{"formula": "Pb₂Te₅", "sg": "C2/m", "xc": "WC", "remark": "doubtful: it relaxed to a cell whose proportions differ from the given one's by over 8%", "D(E) averaged from about 0.2 eV below to about 0.2 eV above E_F [states/eV per atom]": 0.398}
{"formula": "Cs₂LiNF₆", "sg": "Fm3̄m", "xc": "r²SCAN", "volume [Å3/atom]": 15}
{"formula": "ScCu2O4", "sg": "I41/a", "xc": "HISS", "D(E) averaged from about 0.4 eV below to about 0.4 eV above E_F [states/eV per atom]": 0.126, "spin polarization ratio near the Fermi energy [%]": 100, "highest spin magnetic moment among all atomic sites [μ_B]": 0.517}
{"formula": "TiAgAl3", "sg": "P3m1", "case": "at 10 GPa", "xc": "WC", "D(E) averaged from about 0.2 eV below to about 0.2 eV above E_F [states/eV per atom]": 0.594}
{"formula": "Cd₄ZnSTe₄", "sg": "R3m", "xc": "Stillinger-Weber (force field)", "polycrystalline shear modulus in the Voigt-Reuss-Hill approximation [GPa]": 22.48, "polycrystalline Young's modulus (Hill) [GPa]": 58.32, "second-order elastic constant C11 [GPa]": 81.97, "second-order elastic constant C12 [GPa]": 33.64, "second-order elastic constant C13 [GPa]": 29.82, "second-order elastic constant C33 [GPa]": 81.47}
{"formula": "Fe2PtB2", "sg": "P4/mbm", "xc": "r²SCAN", "D(E) averaged from about 0.2 eV below to about 0.2 eV above E_F [states/eV per atom]": 0.568, "spin polarization ratio near the Fermi energy [%]": -44.65, "highest spin magnetic moment among all atomic sites [μ_B]": 2.727}
{"formula": "TiAu2", "sg": "I4/mmm", "case": "+2.4% shear strain between [100] and [001]", "xc": "MACE-MPA-0 (machine-learned potential)", "E_strain [meV atom⁻¹]": 2.235, "τ [GPa]": 1.734}
{"formula": "YGa₂", "sg": "Cmcm", "xc": "MACE-MPA-0 (machine-learned potential)", "remark": "doubtful: it relaxed to a cell whose proportions differ from the given one's by over 8%", "heat of formation [eV atom⁻¹]": -0.5, "measured": "YGa2 (P6/mmm): formation enthalpy = -204 kJ/mol, or -0.706 eV per atom (give or take 0.024, by direct synthesis calorimetry)"}
{"formula": "TiNb₂Mo₉", "sg": "Immm", "xc": "GGA-PBEsol", "θ_D from the mean sound velocity [K]": 444.3}
{"formula": "W₄Ta₃Mo₉", "sg": "Pm3̄m", "case": "+2.4% equibiaxial strain in (110)", "xc": "PET-OMAD-S (machine-learned potential)", "E_strain [meV atom⁻¹]": 20.10, "half-trace of the in-plane stress tensor (compression negative) [GPa]": 8.251}
{"formula": "RbNaBa₂P₂", "sg": "P4̄m2", "xc": "PET-OMat-S (machine-learned potential)", "second-order elastic constant C44 [GPa]": 4.13, "Poisson's ratio ν_H in the Hill approximation": 0.360, "longitudinal sound speed in the polycrystalline material [km s⁻¹]": 3.296, "shear sound speed (polycrystalline) [km s⁻¹]": 1.540, "θ_D from the mean sound velocity [K]": 155.6}
{"formula": "Sc₃BiS₂", "sg": "Immm", "xc": "LDA", "D(E) averaged from about 0.2 eV below to about 0.2 eV above E_F [states/eV per atom]": 0.519}